DFT results

## Ta2PdS6 (C2/m)
rVV10 results
atomic volume: 20 Å³/atom
experiment: volume = 19.25 Å³/atom (diffraction)

## In5GaAl2Sb8 (Cm), +3% biaxial strain in the (001) plane
DFT-PBEsol results
atomic volume: 26 Å³/atom

## Cd5MgSe4Te2 (P3m1), +1.6% uniaxial strain along [11-20], other dimensions held
DFT-HSE06 results
average nearest-neighbor distance ⟨dNN⟩: 2.691 angstrom
shortest bond length from Se to its first coordination sphere: 2.586 angstrom
longest Se–X distance (X = first-shell neighbor): 2.707 angstrom

## bromoform (CHBr3) (P63), at 2 GPa
vdW-DF-cx results
remark: doubtful
orientationally averaged effective hole mass (harmonic average): 2.874 mₑ

## Cd3MgS2Te2 (Pm)
DFT-r2SCAN results
CBM effective mass: 0.15 mₑ

## Ca₂NiN₂ (I4/mmm, tetragonal), +1.2% [001]/[110] shear strain
AM05 results
magnetic moment per atom: 0.0 μ_B/atom

## K₂TiBr₄I₂ (C2/m, monoclinic)
M08-HX results
calculated minimum direct band gap: 5.132 eV

## CdZn4Se2Te3 (C2/m), at 1.5 GPa
SevenNet-l3i5 (machine-learned potential) results
atomic volume: 23 Å³/atom